DFT results

When NiCu2Al (F-43m) is calculated with SevenNet-0 (machine-learned potential), the enthalpy of formation is -0.29 eV per atom. When anti-CdCl2-type Cs2O (R-3m) is calculated with PBE (remark: doubtful: it includes the strain energy of another functional's geometry), the enthalpy of formation is -0.99 eV per atom. Experiment gives Cs2O (R-3m) a formation enthalpy of -345.9 kJ/mol (298 K, thermochemical tables). We ran PBE on tetragonal TiNiAl2 (I4/mmm, #139) and found that its enthalpy of formation is -0.32 eV per atom. When orthorhombic TaWMo2 (Cmm2, #35) is calculated with LDA (remark: doubtful: it includes the strain energy of another functional's geometry), the enthalpy of formation is -0.05 eV per atom. We ran LDA on a freestanding sheet of Bi5SbTe8Se (remark: doubtful: it includes the strain energy of another functional's geometry) and found that its enthalpy of formation is -0.13 eV per atom. We ran PET-OMat-S (machine-learned potential) on Al2SbAs (P-4m2) and found that its enthalpy of formation is -0.28 eV per atom. We ran MACE-MPA-0 (machine-learned potential) on monoclinic BaSrAl7Ga (Cm, #8) and found that its enthalpy of formation is -0.27 eV per atom. We ran r2SCAN on orthorhombic TaNiB2 (Pnma, #62) and found that its enthalpy of formation is -0.66 eV per atom. We ran LDA on orthorhombic SRO (Cmcm, #63) (remark: doubtful: it includes the strain energy of another functional's geometry) and found that its enthalpy of formation is -2.16 eV per atom. When orthorhombic PtPb4 (Ccce, #68) is calculated with MACE-MPA-0 (machine-learned potential), the enthalpy of formation is -0.13 eV per atom. We ran PBE on tetragonal BeFeNi2 (P4/mmm, #123) and found that its enthalpy of formation is -0.25 eV per atom. When monoclinic TiTa2Al9 (C2/m, #12) is calculated with r2SCAN+rVV10 (remark: doubtful: it includes the strain energy of another functional's geometry), the enthalpy of formation is -0.40 eV per atom. When orthorhombic K2Au3 (Immm, #71) is calculated with PET-OMAD-S (machine-learned potential), the enthalpy of formation is -0.24 eV per atom. We ran PBEsol on orthorhombic ordered Hf0.25Zr0.75S2 (C222, #21) (remark: doubtful: it includes the strain energy of another functional's geometry) and found that its enthalpy of formation is -1.50 eV per atom. We ran MACE-MPA-0+D3(BJ) (machine-learned potential) on Mg3ZnO4 (C2/m) and found that its enthalpy of formation is -2.60 eV per atom. When triclinic Al4B4As5PSb2 (P1, #1) is calculated with SevenNet-0 (machine-learned potential), the enthalpy of formation is -0.03 eV per atom. We ran PBE on Heusler LuAu2In and found that its enthalpy of formation is -0.67 eV per atom. We ran r2SCAN on InGaTe5 (I-4) and found that its enthalpy of formation is -0.31 eV per atom. We ran rev-vdW-DF2 on hexagonal FeRhSi (P-62m, #189) (remark: doubtful: it includes the strain energy of another functional's geometry) and found that its enthalpy of formation is -0.42 eV per atom. When CsSrI3 (P1) is calculated with PBEsol (remark: doubtful: it includes the strain energy of another functional's geometry), the enthalpy of formation is -1.79 eV per atom. We ran PBE on tetragonal Pb2HfTiO6 (P4/mmm, #123) (remark: doubtful: it includes the strain energy of another functional's geometry) and found that its enthalpy of formation is -2.41 eV per atom. We ran LDA on a freestanding sheet of monoclinic HfSSe (Cm, #8) (1 layer) (remark: doubtful: it includes the strain energy of another functional's geometry) and found that its enthalpy of formation is -1.46 eV per atom. When tetragonal HfSnS4 (I4_1/a, #88) is calculated with PBE, the enthalpy of formation is -0.81 eV per atom. We ran PBE on HfTiO4 (P2/c) and found that its enthalpy of formation is -3.31 eV per atom. As measured, HfTiO4 (orthorhombic alpha-PbO2 type, disordered, Pbcn) has a formation enthalpy of -2034 kJ/mol (powder, 298 K, oxide-melt solution calorimetry with tabulated oxide enthalpies).